Simulation summary

compound	symmetry	case	method	result	measured
ordered GaI0.5Br1.5	Cm	-	rVV10	volume 34.6 Å³/atom	-
Ge7Si3	R3m	+0.8% biaxial strain in the (11-20) plane	HSEsol	computed smallest direct gap 1.204 eV; energy relative to the unstrained cell 1.672 meV/atom; mean in-plane stress, positive in tension 1.541 GPa	-
PtRh	P-6m2	-	DFT (PBEsol)	phonon-limited resistivity at 300 K 15.4 μΩ cm	-
ilmenite-type magnesium metagermanate	R-3	-	AM05	volume 9.8 Å³/atom	volume = 9.67 Å³/atom (diffraction)
MgHg5ZnTe7	R3m	-	HSEsol	computed band gap 0.30 eV	-
PbGeO4	P21/c	-	DFT (LDA)	highest zone-centre vibration of the computed cell 726.8 cm⁻¹	-
BaWS4	I41/a	-	GW (G₀W₀@r²SCAN)	computed band gap 2.96 eV	-
Sr2Ta2O7	C2/m	on the lattice of Ca2Ta2O7	mTASK	computed band gap 6.05 eV	unstrained Sr2Ta2O7 (Cmcm): band gap = 4.6 eV (powder)